Computed values

Within r2SCAN, ordered Sc2Se1.75S1.25 (#5) is found to have a theoretical smallest direct gap of 1.127 eV.

Sr2ScTaO6 (P4/mmm) was studied in HSE06, where its theoretical smallest direct gap equals 4.597 eV.

Within evGW0@r2SCAN, ordered NaLaS0.5Se1.5 (#156) is found to have a theoretical smallest direct gap of 3.709 eV.

Within HSE06, Au3VSSe3 (#160) (cell parameters taken from Ag3VSSe3) is found to have a theoretical smallest direct gap of 1.479 eV.

La6MoO12 (#148) was studied in r2SCAN+D3(BJ), where its theoretical smallest direct gap equals 2.793 eV.

BaLaAgS3 (#63) was studied in vdW-DF-C09, where its theoretical smallest direct gap equals 2.039 eV.

Within HSE06, In6WO12 (#148) (biaxially strained by +3% in the (0001) plane, cell otherwise fixed) is found to have a theoretical smallest direct gap of 3.333 eV.

w-BN (P63mc) (-1.2% uniaxial strain along [1-100]) was studied in B3LYP, where its theoretical smallest direct gap equals 10.42 eV. In experiments on BN (hexagonal (layered), P63/mmc), the smallest direct gap is 6.42 eV (film, 300 K, photocurrent excitation spectroscopy).

BaP (#187) was studied in WC, where its theoretical smallest direct gap equals 0.500 eV.

Within DD-r2SCANH, ceria (cerium(IV) oxide) (#225) ((111) in-plane biaxial strain of +1.5%) is found to have a theoretical smallest direct gap of 3.362 eV. In experiments on unstrained CeO2 (cubic fluorite, Fm-3m), the smallest direct gap is 3.27 eV (powder, UV-vis absorption).

LiTaRuGe (F-43m) (on the lattice of LiTaRuSi) was studied in HSE06, where its theoretical smallest direct gap equals 2.283 eV.

Na2LiTaS4 (P-42m) (+2% uniaxial strain along [100], other dimensions held) was studied in TPSSh, where its theoretical smallest direct gap equals 4.148 eV.

CaO4Br2 (#68) (cell parameters taken from SrO4Br2) was studied in rVV10, where its theoretical smallest direct gap equals 1.486 eV.

BiRhI6 (#5) was studied in HSE06+D3(BJ), where its theoretical smallest direct gap equals 2.005 eV.

Within HISS, ZnGa2O4 (zinc gallate) (#63) (cell parameters taken from ZnAl2O4) is found to have a theoretical smallest direct gap of 6.199 eV.

Within HISS, ordered In0.2Al0.8P0.8Sb0.2 (#160) (cell parameters taken from InAl4P4As) is found to have a theoretical smallest direct gap of 1.927 eV.

molybdic oxide-II (#11) (under uniaxial strain of +0.75% in the [001] direction) was studied in HISS+SOC, where its theoretical smallest direct gap equals 4.926 eV. Experiment gives MoO3 (orthorhombic alpha-MoO3, Pnma) a smallest direct gap of 3.2 eV (nanostructure, diffuse reflectance spectroscopy).

Within RS-DDH, Cs2Cd2SSe2 (#12) ((100) in-plane biaxial strain of +2%) is found to have a theoretical smallest direct gap of 2.853 eV.

K2HfCl4Br2 (I4/m) (on the lattice of Rb2HfCl4Br2) was studied in optB88-vdW, where its theoretical smallest direct gap equals 3.710 eV.

ordered Mg0.4Cd0.4Hg0.2Te (#160) was studied in HSE06, where its theoretical smallest direct gap equals 1.286 eV.

Within r2SCAN+D3(BJ), Sr2GeO4 (strontium orthogermanate) (#40) ((010) in-plane biaxial strain of -2%) is found to have a theoretical smallest direct gap of 3.914 eV.

HgZn2Te3 (#156) (strained +3.6% in shear between [1-100] and [11-20]) was studied in HSE06, where its theoretical smallest direct gap equals 0.975 eV, its energy relative to the unstrained cell equals 2.813 meV/atom and its shear stress equals 0.805 GPa.

RbNaAsH (#156) was studied in r2SCAN, where its theoretical smallest direct gap equals 1.429 eV.

ScAlO3 (scandium aluminate) (#31) was studied in DD-PBE0, where its theoretical smallest direct gap equals 6.940 eV.

Within GLLB-SC, Cs2SrMg2S4 (#12) (biaxially strained by +1.6% in the (001) plane, cell otherwise fixed) is found to have a theoretical smallest direct gap of 5.581 eV.

ordered In0.2Ga0.8P0.2As0.8 (#160) ((0001) in-plane biaxial strain of +1.5%) was studied in DD-RSH-CAM, where its theoretical smallest direct gap equals 0.794 eV.

Within mTASK, wurtzite beryllium telluride (under 1 GPa) is found to have a theoretical smallest direct gap of 4.212 eV. In experiments on BeTe (zinc blende, F-43m) at ambient pressure, the smallest direct gap is 4.1 eV (300 K, optical reflection).

AgCN (silver cyanide) (#183) was studied in MS-PBEl, where its theoretical smallest direct gap equals 2.361 eV.

Within r2SCAN-L, Al2Si2O7 (#12) (cell parameters taken from Sc2Si2O7) is found to have a theoretical smallest direct gap of 4.136 eV.

Sn2ClF5 (#107) (cell parameters taken from Pb2ClF5) was studied in GW (G0W0@r2SCAN), where its theoretical smallest direct gap equals 6.178 eV.

Within HSE12s, Rb2AuBr (#123) is found to have a theoretical smallest direct gap of 2.832 eV.

Within HSE06, Ga2AlN3 (I-4m2) (+1.6% uniaxial strain along [110]) is found to have a theoretical smallest direct gap of 3.681 eV. When Ga2AlN3 (alloy, P63mc) is measured, the band gap is 4.09 eV (film, photoluminescence peak).